First-principles data

Mo (molybdenum) [Fm-3m, no. 225] by PBEsol (remark: doubtful: the cell is unstable against strain in DFT) -> elastic constant C11 128.5 GPa, elastic constant C12 322.4 GPa, elastic constant C44 -2.49 GPa
Zn5MgO6 [R3, no. 146] by PBEsol+D3(BJ) (remark: doubtful: it includes the strain energy of another functional's geometry) -> formation energy -1.83 eV/atom
RuNb3CN2 [I4mm, no. 107], under an applied pressure of 2 GPa by r²SCAN -> volume 11.7 Å³/atom
ZnMnO2 [P3m1, no. 156], uniaxial strain ε = +1.6% along [1-100] by MACE-MPA-0 (machine-learned potential) (remark: not the ground state) -> energy relative to the unstrained cell 0.894 meV/atom, uniaxial stress, positive in tension 1.361 GPa
Cr2Ti4K2O13 [C2/m, no. 12] by PBE+U -> largest spin moment on one atom 2.430 μB
ordered Cd0.4Zn0.6S [R3m, no. 160], (0001) plane strained biaxially by +3.6%, remaining dimensions unchanged by PBE -> hole mass (harmonic mean over directions) 0.351 m_e, energy relative to the unstrained cell 23.18 meV/atom, mean in-plane stress, positive in tension 4.208 GPa
ScInN2 [C2/m], +0.75% shear strain between [001] and [010] by PBEsol -> mean distance to the nearest neighbour 2.250 Å, shortest distance from N to its first shell of neighbours 2.221 Å, longest distance from N to its first shell of neighbours 2.345 Å
ordered PbTe0.5Se0.25S0.25 [Cm, no. 8] by PET-OMAD-S (machine-learned potential) -> volume 29.6 Å³/atom
Ca2OI2 [Cmmm] by revPBE -> mean electron effective mass 0.70 m_e
InPS4 [I-4], -1% biaxial strain in the (001) plane by LDA -> calculated smallest direct gap 2.343 eV; vs observed: unstrained InPS4 (I-4): band gap = 3.44 eV
Re2GaCsO6 [P4/mmm, no. 123], +1.12% shear deformation between [100] and [001] by RPBE -> net magnetic moment 0.03 μB/atom
ordered HfS0.5Se0.75Te0.75 [P3m1, no. 156], uniaxial strain ε = -1% along [1-100] by PBE+D3(BJ) -> mean transverse strain 0.190 %
2H-carborundum, +1.2% biaxial strain parallel to (10-10) by PBEsol -> lowest optical phonon at the zone centre (negative if imaginary) 252.8 cm⁻¹
ordered GaP0.25As0.75 [Amm2, no. 38], uniaxial strain ε = +3.6% along [100] by PBE -> volume 23.4 Å³/atom
P2O3 (phosphorus(III) oxide), sheet by PBE -> electron affinity 2.60 eV
ordered WS1.25Se0.75 [Cm, no. 8], Cm site ordering, fraction of unlike pairs = 25% by HSE06@PBE -> calculated band gap 1.35 eV